Computed values

formula & space group & case & theory & average volume per atom [Å³ per atom] & lab value \\
\hline
CsBePO4 & Pnma & - & r2SCAN0 & 14.0 & volume = 14.15 Å³/atom (diffraction) \\
TiBAsO6 & P1 & - & DFT-HSE06 & 12.8 & - \\
RbNa2Au3Te3 & R-3c & - & DFT-r2SCAN & 31.6 & - \\
RaSnSe2 & Cm & - & vdW-DF-cx & 31.9 & - \\
CoRuO4 & I4_1md & - & r2SCAN+U & 9.6 & - \\
Li2CdSiS4 & Pc & - & HSEsol & 20.4 & - \\
KFe3SiO7 & P3 & - & r2SCAN+U & 12.6 & - \\
K2CoH7 & Pmm2 & NM calculation & DFT-r2SCAN & 13.2 & - \\
NiBe9 & R-3m & - & DFT-r2SCAN & 8.1 & - \\
YP2 & Pnma & - & DFT-r2SCAN & 19.0 & - \\
Ba5PdSn4 & P-1 & - & DFT-r2SCAN & 38.6 & - \\
CoAl3O6 & R3 & - & DFT-r2SCAN & 8.5 & - \\
LiOs2Ir2 & P6_3/mmc & - & DFT-r2SCAN & 13.9 & - \\
TlSi2BTe6 & P1 & - & HSEsol & 29.9 & - \\
BaSrAsI & P63mc & - & DFT-r2SCAN & 39.3 & - \\
NaCuCl2 & R-3m & - & r2SCAN+rVV10 & 24.9 & - \\
TiVCl6 & Fdd2 & - & DFT-PBE & 25.2 & - \\
C3H4Se2 & P-1 & - & r2SCAN+rVV10 & 13.9 & - \\
Rb2IrCl6 & Fm-3m & - & r2SCAN+rVV10 & 25.9 & - \\
LaCo2B2 & I4/mmm & - & DFT-PBE & 13.3 & - \\
KV2H7 & Amm2 & - & DFT-r2SCAN & 10.6 & - \\
CsCuSe & Cmcm & - & DFT-r2SCAN & 40.9 & - \\
Mn3Br8 & R-3m & - & r2SCAN+rVV10 & 26.7 & - \\
Cs2TlGaF6 & Fm-3m & - & DFT-PBEsol & 19.0 & - \\